SCAN predicts that a (1 1 0) slab of RuAl2 (space group I4/mmm) (17.7 Å film) has an electron work function of 4.52 eV.

rev-vdW-DF2 gives an isolated sheet of AlBCO (space group P3m1) (5 layers) (remark: doubtful) an electron work function of 3.14 eV.

DFT (PBE) predicts that a (1 1 0) slab of TiCo2Al (space group P4/mmm) (8.3 Å film) has an electron work function of 4.47 eV.

DFT (PBE) gives a (1 0 0) slab of ordered NiGe0.5Si0.5 (space group Pmn21) (8.5 Å film) an electron work function of 4.66 eV.

DFT-LDA gives a (1 0 0) slab of D022 tantalum trialuminide (11.5 Å film) an electron work function of 4.55 eV. When TaAl3 (phase not stated) is measured, the work function is 3 eV (1500 K, approximate).

DFT (PBE) gives the (001) surface of TaSi2 (space group I4/mmm) (8.2 Å film) an electron work function of 4.22 eV. As measured, TaSi2 (P6222) has a work function of 4.71 eV (298 K).

DFT (PBE) predicts that a (11-20) slab of ordered PbS0.5Se0.5 (space group R-3m) (6.5 Å film) has an electron work function of 4.33 eV.

AM05 gives a (1 0 0) slab of TiFe3Co2 (space group Cmmm) (8.0 Å film) (remark: doubtful) an electron work function of 4.29 eV.

DFT (PBEsol) predicts that a (0 1 0) slab of LiSr2Ge3 (space group Pnnm) (17.6 Å film) has an electron work function of 2.52 eV.

DFT (PBEsol) gives a slab cut parallel to the (10-10) plane of diniobium carbide (about 11 Å thick, with Ta for the outermost Nb) an electron work function of 3.71 eV.

rev-vdW-DF2 predicts that an isolated sheet of MoSeTe (space group P63mc) (4 layers) (remark: doubtful) has an electron work function of 5.68 eV.

DFT (PBEsol) predicts that a (11-20) slab of dibarium nitride (space group R-3m) (5.9 Å film) has an electron work function of 2.15 eV.

DFT (PBEsol) predicts that a (0 1 0) slab of PdNiSi2 (space group Pmn21) (16.1 Å film) has an electron work function of 4.84 eV.

DFT (PBEsol) gives a (1 1 1) slab of Co3Fe (space group Pm-3m) (6.0 Å film) an electron work function of 5.14 eV.

r2SCAN meta-GGA gives a (1 1 1) slab of fluorite-type titanium hydride (7.7 Å film) an electron work function of 4.11 eV.

DFT (PBE) predicts that the (010) surface of ZrTiSi4 (space group Amm2) (3.6 Å film) has an electron work function of 4.51 eV.

DFT (PBEsol) gives a slab cut parallel to the (010) plane of ordered PtGe0.5Si0.5 (about 12 Å thick (on the ordered crystal's own axes), with Pb for the outermost Ge) an electron work function of 4.18 eV.

DFT (PBE) gives a (1 0 0) slab of ordered Sc0.5In0.5N (space group C2/m) (14.5 Å film) an electron work function of 3.91 eV.

DFT (PBEsol) gives a (1 0 0) slab of TaVO4 (space group Cmmm) (6.6 Å film) an electron work function of 4.46 eV.

optB86b-vdW predicts that a sheet of 1T-TiSe2 (space group P-3m1) (1 layer) has an electron work function of 5.44 eV.

DFT (PBEsol) predicts that a slab cut parallel to the (001) plane of ordered Ga0.2Al0.8 (about 12 Å thick ({311} on the underlying cubic axes), with In for the outermost Al) has an electron work function of 3.95 eV.

RPBE predicts that a (0 1 0) slab of ordered Ta0.5Nb0.5P (space group Pc) (18.7 Å film) has an electron work function of 3.73 eV.

DFT (PBE) predicts that a (10-10) slab of Ti2CN (space group R-3m) (5.2 Å film) has an electron work function of 3.85 eV.

RPBE gives the (11-20) surface of delafossite PdCoO2 (space group R-3m) (8.6 Å film) an electron work function of 4.28 eV. As measured, PdCoO2 (R-3m) has a work function of 7.8 eV (single crystal, (0001) face, scanning tunnelling microscopy).

DFT (PBEsol) predicts that a (1 1 0) slab of CoAl3 (space group P4/mmm) (7.8 Å film) has an electron work function of 4.51 eV.

DFT (PBE) gives an isolated sheet of TaMoS4 (space group Pm) (1 layer) an electron work function of 5.95 eV.

DFT-LDA gives a slab cut parallel to the (110) plane of indium (about 13 Å thick, with W for the outermost In) an electron work function of 5.32 eV.

DFT (PBEsol) gives a (1 0 0) slab of ordered Ta0.5Nb0.5As0.5P0.5 (space group Imm2) (5.0 Å film) an electron work function of 4.71 eV.

PW91 predicts that a slab cut parallel to the (11-20) plane of tantalum carbide (about 8 Å thick, with W for the outermost Ta) has an electron work function of 4.63 eV.

DFT (PBEsol) gives the (110) surface of MoGeSi (space group I4mm) (6.9 Å film) an electron work function of 4.29 eV.

DFT-LDA gives a (1 1 0) slab of CoNiGeSi (space group P4mm) (6.6 Å film) an electron work function of 4.96 eV.

BLYP gives a (1 0 0) slab of Fe3Al2Si3 (space group P-1) (8.4 Å film) an electron work function of 4.11 eV.